Crystal  Space group  System  Functional  Cell volume per atom [Å³/atom]  expt.
IrPt<sub>3</sub>Rh<sub>4</sub>  R-3m, no. 166  -  GGA-PBEsol  14  -
La<sub>3</sub>GeS<sub>2</sub>  Immm, no. 71  -  PET-OMAD-S (machine-learned potential)  26  -
V<sub>7</sub>Cr  I4/mmm, no. 139  -  DFT-LDA  12  -
NiCuAl<sub>2</sub>  Fm-3m, no. 225  -  HSE12s  12  -
MnSeF  P3m1, no. 156  -  r2SCAN+rVV10  17  -
Nb<sub>2</sub>Cu  I4/mcm, no. 140  -  GGA-PBEsol  16  -
Ni2AuCu  P4/mmm  -  GGA-PBEsol  12  -
ZnLa2  P4/mmm  -  HSE  31  -
IrGa<sub>2</sub>  P-62m, no. 189  -  SG4  15  IrGa2 (Cmcm): volume 15.32 Å³/atom (diffraction)
Y<sub>2</sub>CoNiSe<sub>6</sub>  R-3, no. 148  -  r²SCAN  20  -
CsKPdGe2  P-6m2  +1% biaxial strain in the (10-10) plane  B3LYP  46  -
TaTi2Mo3  P4/mmm  -  MS-B86bl  16  -